With PBE, we obtain for LuYLa2O6 in P3m1 (-0.5% [0001] uniaxial strain) a volume of 15.0 Å³ per atom.

Calculations on CsK4 in C2/m with LDA (remark: without LO-TO splitting) yield a top optical phonon of 76 cm⁻¹.

With LAK, we obtain for praseodymium sesquioxide in P-3m1 a volume of 15.8 Å³ per atom. In experiments on Pr2O3 (P321), the volume is 15.40 Å³/atom (diffraction).

With PBEsol, we obtain for MoW2Si6 in C222 (biaxial ε_∥ = +0.75%, (001) plane) (remark: without LO-TO splitting) a top optical phonon of 421 cm⁻¹.

With vdW-DF, we obtain for Nb2TaN3 in P-3m1 (at 7.5 GPa) a density of states within about 0.2 eV of the Fermi level of 0.443 states/eV per atom.

Calculations on Sn2Si3C4Ge in R3m (biaxial ε_∥ = +1%, (0001) plane) with revPBE yield a density of states within about 0.2 eV of the Fermi level of 0.092 states/eV per atom.

With PBEsol, we obtain for FeMoCa2Si2 in P-4m2 a density of states within about 0.2 eV of the Fermi level of 0.674 states/eV per atom, a spin polarisation near the Fermi level of 25.07 % and a largest spin moment on one atom of 2.088 μB.

Calculations on SnGeN2 in Ima2 (+3.6% shear strain between [001] and [100]) with HSE06@PBE yield a theoretical smallest direct gap of 2.034 eV.

Calculations on ZnCdS2 in P-4m2 (biaxial ε_∥ = -3%, (001) plane) with PBE yield a static permittivity of 9.8.

With AM05, we obtain for tungsten a volume of 15.7 Å³ per atom. Experimentally, it has a volume of 15.85 Å³/atom (298 K, diffraction).

With GLLB-SC, we obtain for AgYSTe in Pmm2 ((001) biaxial strain, ε_∥ = +2%, ε_⊥ = 0) a theoretical smallest direct gap of 1.512 eV.

With optB88-vdW, we obtain for Al5AgMoW in P4/mmm (biaxial ε_∥ = +3.6%, (100) plane) a volume of 16.3 Å³ per atom.

With PET-MAD-S 1.6 (machine-learned potential), we obtain for Al2NAs in Pmn2_1 a volume of 15.4 Å³ per atom.

Calculations on AlAg in Fd-3m with LDA (remark: without LO-TO splitting) yield a top optical phonon of 240 cm⁻¹.

Calculations on VSiC2 in P6_3mc with PBE yield a density of states at the Fermi level of 0.537 states/eV per atom.

With PBE, we obtain for NiCoMn2Sb2 in R3m (biaxial ε_∥ = +1.6%, (11-20) plane) a net moment of 1.17 μB per atom.